Calculated properties

Co2PtRh12 in #87 by PET-OMat-S (machine-learned potential) -> formation energy 0.02 eV atom⁻¹
In4Ga3AlN8 in #35, C incorporated on the N sublattice (next to 3 Ga and 1 In), 1 out of 16 by MS-B86bl (remark: doubtful: it includes the strain energy of another functional's geometry) -> energy of substitution 2.84 eV
ordered Mg0.25Zn0.75S in #215 by DD-RSH-CAM+SOC -> calculated widest gap in the density of states around EF 4.275 eV, calculated energy of the lowest unoccupied state relative to the highest occupied state 4.275 eV [measured: Mg0.25Zn0.75S (alloy, P63mc): band gap 3.95 eV (film, 300 K, optical transmission)]
WMn2 in Fd-3m, neutral W vacancy, 24-atom cell by OFR2 -> density of electronic states g(E) within roughly 0.4 eV on either side of the Fermi level 1.271 states/eV per atom
PdNiGe in #189, (10-10) surface, t_film = 5.4 Å by HSE12s -> work function φ 4.56 eV
Ru5Pt in P-6m2 by HSE -> calculated energy band gap 0.00 eV
MgZnBi in #12 by rVV10 -> lattice parameter along the a axis 8.250 Å, b-axis length 4.950 Å, cell parameter along the c axis 7.415 Å, crystal density 6.554 g/cm^3, mean nearest-neighbor separation 2.757 Å, lattice angle β of the conventional cell 91.74 °
La4B2O2N3 in #8 by SevenNet-l3i5 (machine-learned potential) -> transverse sound velocity vt of the polycrystalline aggregate 2.714 km s⁻¹, Debye temperature (elastic) 369.7 K